TiCo2In (Fm-3m, no. 225) by RPA@PBEsol (remark: doubtful: it includes the strain energy of another functional's geometry) -> ΔH_f -0.25 eV per atom
nickel(II) oxide (R-3m, no. 166) by HSE06 -> ΔH_f -1.49 eV per atom [expt.: formation enthalpy -239.7 kJ/mol, or -1.242 eV/atom (powder, 298 K, experimental value from Kubaschewski's thermochemical tables)]
CsMgZn3Bi3 (Pmm2, no. 25) by PBEsol -> ΔH_f -0.10 eV per atom
MgPb2Sn2Se5 (Imm2, no. 44) by TM -> ΔH_f -0.63 eV per atom
MgZrNi2 (Amm2, no. 38) by revTPSS (remark: doubtful: it includes the strain energy of another functional's geometry) -> ΔH_f -0.21 eV per atom
MgScPtAu (F-43m, no. 216) by PBEsol -> ΔH_f -0.89 eV per atom
CaZn3O4 (P-4m2, no. 115) by PBEsol -> ΔH_f -1.78 eV per atom
RuCu5 (R32, no. 155) by optB88-vdW (remark: doubtful: it includes the strain energy of another functional's geometry) -> ΔH_f 0.21 eV per atom
CaCo2SiPb (I4mm, no. 107) by BEEF-vdW -> ΔH_f -0.19 eV per atom
niobium diboride (Pmmn, no. 59) by r2SCAN+SOC -> ΔH_f -0.26 eV per atom [expt.: NbB2 (P6/mmm): formation enthalpy -251.2 kJ/mol, or -0.8678 eV/atom (298 K)]
MoRu5Si4 (P4/mmm, no. 123) by PET-MAD-S 1.6 (machine-learned potential) -> ΔH_f -0.54 eV per atom
Cu3In4 (Cmmm, no. 65) by TPSS (remark: doubtful: it includes the strain energy of another functional's geometry) -> ΔH_f 0.10 eV per atom